Simulation summary

Within rVV10, As₂SSe₂ in R3̄m (+1.5% isotropic strain within the (0001) plane) (remark: without LO-TO splitting) is found to have a highest zone-center phonon of 239 cm⁻¹.
Within DFT (PBEsol), MgZnPb₂As₄ in I4̄ (-1.2% uniaxial deformation along [100]) is found to have a volume of 27.5 Å³ per atom.
Within AM05, Li2O in Fm-3m (+1.6% biaxial strain in the (110) plane) is found to have a lowest optical phonon at the zone centre (negative if imaginary) of 391.6 cm⁻¹, a mean electronic relative permittivity of 2.889 and a long-wavelength refractive index (mean over directions) of 1.700. Measurements on unstrained Li2O (Fm-3m) find an electronic permittivity of 2.68 (infrared reflectivity) and a refractive index of 1.644 (at 589 nm, handbook value).
Within r2SCAN+SOC, Sr₂GaSi₃ in Pmm2 is found to have a volume of 23.2 Å³ per atom.
Ca₂ScS₃ in P3̄m1 (at the lattice parameters of Ca₂YS₃) was studied in DFT (r2SCAN), where its lowest optical phonon at the zone centre (negative if imaginary) equals 122.0 cm⁻¹.
Within PET-OMat-S (machine-learned potential), Pb3CdSnS5 in R3m is found to have a shear modulus (Hill average) of 20.33 GPa, a Young's modulus (Hill average) of 54.36 GPa, an elastic constant C11 of 76.17 GPa, an elastic constant C12 of 43.77 GPa, an elastic constant C13 of 44.65 GPa and an elastic constant C33 of 82.29 GPa.
Within PET-OMat-S (machine-learned potential), Nb₆VPt in Pm3̄ (remark: without LO-TO splitting) is found to have a highest zone-center phonon of 274 cm⁻¹.
Within DFT (PBEsol), GeSi₁₁ in Pmm2 (remark: without LO-TO splitting) is found to have a highest zone-center phonon of 504 cm⁻¹.
TaRuN2 in P321 was studied in HSEsol+SOC, where its density of states within about 0.4 eV of the Fermi level equals 0.299 states/eV per atom.
Sb₂ScAlO₆ in R3m was studied in DFT (LDA), where its transverse speed of sound in a polycrystal equals 2.861 km/s and its elastic Debye temperature equals 412.3 K.
MgHfIrZn in F4̄3m was studied in r2SCAN+rVV10, where its volume equals 16.3 Å³ per atom.
Within DFT (PBEsol), BaSrGe₂O₆ in Fm3̄m is found to have a lowest optical phonon at the zone centre (negative if imaginary) of 65.50 cm⁻¹.
HfTaGe4 in C2/m was studied in DFT (LDA), where its density of states within about 0.2 eV of the Fermi level equals 0.444 states/eV per atom.
Ba₂ZrTiS₆ in Fm3̄m was studied in MACE-MPA-0 (machine-learned potential), where its longitudinal speed of sound in a polycrystal equals 5.068 km/s, its transverse speed of sound in a polycrystal equals 2.821 km/s and its elastic Debye temperature equals 324.2 K.
B₂NP in R3m (+4.5% (101̄0) biaxial strain, out-of-plane dimension fixed) was studied in hybrid DFT (HSE06), where its calculated smallest direct gap equals 1.596 eV, its energy relative to the unstrained cell equals 61.90 meV/atom and its mean in-plane stress, positive in tension equals 23.11 GPa.
Within hybrid DFT (HSE06), AuCd-type NbPt (+0.8% uniaxial deformation along [001]) is found to have a lowest optical phonon at the zone centre (negative if imaginary) of 79.72 cm⁻¹.
ScHf₄Ti in Amm2 (+2.4% isotropic strain within the (100) plane) was studied in DFT (PBEsol), where its density of states within about 0.2 eV of the Fermi level equals 0.740 states/eV per atom, its energy relative to the unstrained cell equals 14.10 meV/atom and its mean in-plane stress, positive in tension equals 4.333 GPa.
Within DFT (LDA), Ni₂CuAl in P4/mmm is found to have a density of states within about 0.2 eV of the Fermi level of 0.246 states/eV per atom and a mean Fermi velocity of 4.603 10⁵ m/s.
Cs2BaZn2Se3S in Cm was studied in DFT (PBEsol), where its formation energy equals -1.20 eV per atom.
CuInTe₂ in R3m was studied in rev-vdW-DF2 (remark: doubtful: it includes the strain energy of another functional's geometry), where its energy relative to the I-42d structure equals 36.05 meV/atom.
Within rev-vdW-DF2, BaAgSn in Imm2 is found to have a volume of 30.9 Å³ per atom.
Hf₂CAs in R3m was studied in DFT (r2SCAN), where its phonon-limited resistivity at 300 K equals 41.6 μΩ cm.
CoNiIr4 in P4/mmm was studied in hybrid DFT (HSE06) (remark: doubtful; without LO-TO splitting), where its highest zone-center phonon equals 252 cm⁻¹.
Within DFT (PBEsol), spinel CdAl₂O₄ is found to have a formation energy of -2.51 eV per atom. In experiments on CdAl2O4 (Fd-3m), the formation enthalpy is -2.838 eV/atom (298 K, Kubaschewski's thermochemical tables).
Within HLE17, GeSi₇ in Cm (-1.6% isotropic strain within the (001) plane) is found to have a calculated smallest direct gap of 1.766 eV.
Hf₂PtPd in Amm2 was studied in HISS, where its density of states within about 0.2 eV of the Fermi level equals 0.429 states/eV per atom and its mean Fermi velocity equals 4.163 10⁵ m/s.
Sr₂CdO₃ in I4/mmm was studied in DFT (PBEsol), where its calculated band gap equals 1.47 eV.
KZnP in P63/mmc was studied in DFT (PBEsol), where its volume equals 23.7 Å³ per atom. Measurements on KZnP (P63/mmc) find a volume of 24.48 Å³/atom (diffraction).
Within DFT (PBEsol), zinc-blende CdS in F4̄3m (shear strain of +3% between the [110] and [001] directions) is found to have an energy relative to the unstrained cell of 1.820 meV/atom and a shear stress of 0.784 GPa.
Mg₃Hf₂TiIr₃Ga₃ in Imm2 (+3.6% isotropic strain within the (001) plane) was studied in DFT (r2SCAN), where its lattice constant a equals 4.625 Å, its lattice constant b equals 13.86 Å, its lattice constant c equals 6.036 Å, its density equals 10.84 g/cm³, its mean distance to the nearest neighbour equals 2.711 Å and its shortest distance from Mg to its first shell of neighbours equals 2.658 Å.
PdAg in C2/m was studied in DFT (PBEsol), where its density of states within about 0.2 eV of the Fermi level equals 0.578 states/eV per atom and its mean Fermi velocity equals 4.343 10⁵ m/s.
ZrTi₂O in Cmmm was studied in PBEsol+DMFT, where its largest lasting moment of a d shell in the paramagnet equals 0.101 μB, its largest instantaneous moment of a d shell equals 1.595 μB and its mass enhancement of the quasiparticles equals 1.144.